First-principles data

| formula | space group | measured | functional | remark | result |
|---|---|---|---|---|---|
| Pd2CuH3 | Immm | - | r2SCAN | - | density 9.19 g/cm³; cohesive energy 3.20 eV/atom; states at Fermi level 0.148 per eV per atom |
| PtRuMn2 | P4/mmm | - | PBE | - | largest atomic moment 2.94 μB; magnetisation 0.00 T; size of the spin polarisation at Fermi level 0.0 %; lead of parallel spins over the best other order -295 meV per magnetic atom |
| GeCl3 | R-3 | - | a fit to the RPA's screening (on r2SCAN's bands) | - | inverse range of the screening 1.21 Å⁻¹ |
| olivine MgLiAsO4 | - | - | r2SCAN+rVV10 | - | magnetic moment 0.00 μB per atom |
| Cd2GaTe2I3 | P3m1 | - | r2SCAN | - | formation energy -0.58 eV per atom |
| U4BaO12 | Im-3m | - | r2SCAN | - | density 7.03 g/cm³; energy above competing phases 50 meV/atom; cohesive energy 6.80 eV/atom |
| MgCaBr4 | R-3m | - | r2SCAN+rVV10 | - | volume 29.2 Å³ per atom |
| Ni2CaP2 | I4/mmm | - | phonons alone in PBEsol, at 300 K | - | mean free path of electrons at 300 K 10.9 nm |
| PtRe2 | P6_3/mmc | - | r2SCAN | - | magnetic moment 0.00 μB per atom |
| Ga4Cu3AsSe6 | R3 | - | r2SCAN | - | volume 21.9 Å³ per atom |
| Nb6CO2 | P-31m | - | linear response in PBEsol | - | electron-phonon coupling λ 0.65 |
| Li3NbO4 (trilithium niobate) | P-43m | - | r2SCAN | without LO-TO splitting | highest zone-center phonon 818 cm⁻¹ |
| TlAu2Li3 | P4/mmm | - | r2SCAN | - | density 10.34 g/cm³; energy above competing phases 5 meV/atom; cohesive energy 2.71 eV/atom; states at Fermi level 0.27 per eV per atom |
| AgBaTeBr | P4/nmm | - | HSE06 | - | calculated least direct gap 1.61 eV |
| SnInKTe4 | Immm | - | HSE06 | - | calculated band gap 0.00 eV |
| CaGeI4 | P2_1/m | - | r2SCAN+rVV10 | - | electron effective mass 0.70 electron masses |
| RhTe2 (rhodium ditelluride) | C2/m | - | phonons alone in r2SCAN, at 300 K | - | mean free path of electrons at 300 K in r2SCAN 19.4 nm |
| TlKCl2 | P4/mmm | - | the Bethe-Salpeter equation (on r2SCAN's bands) | - | binding energy of the lowest singlet exciton by the Bethe-Salpeter equation 0.360 eV; height of the first bright exciton above the lowest singlet 0.000 meV; total oscillator strength of the first bright exciton 1.27 per nm³; best-polarised oscillator strength of the first bright exciton 1.9 per nm³ |
| Au3Rb2 | Immm | volume 28.51 Å³/atom (diffraction) | r2SCAN | - | volume 29.2 Å³ per atom |
| Na5Sb2H | Amm2 | - | PBEsol | - | volume 28.4 Å³ per atom |
| Ru2CaP2 | I4/mmm | - | anisotropic Eliashberg theory in r2SCAN | - | superconducting temperature by anisotropic Eliashberg theory in r2SCAN 0.0 K |
| Cu2BaSb2 | P4/nmm | - | r2SCAN | - | width of the hyperbolic range of photon energy 0.24 eV; chroma C* 10; lightness L* 69; redness a* -3; yellowness b* -9; least plasma energy over polarisations 2.37 eV |
| ReLi2O3 | R-3c | ReLi2O3 (R3c): volume 8.79 Å³/atom (diffraction) | r2SCAN | - | volume 8.8 Å³ per atom |
| Sn2RbIBr4 | I4/mcm | - | r2SCAN+rVV10 | - | density-of-states mass of the electrons 0.96 mₑ; electron mass in the lightest direction 0.18 mₑ; electrons' distance to the next band at their edge 0.97 eV; density-of-states mass of the holes 3.28 mₑ; hole mass in the lightest direction 1.18 mₑ; hole mass in the heaviest direction 2.31 mₑ |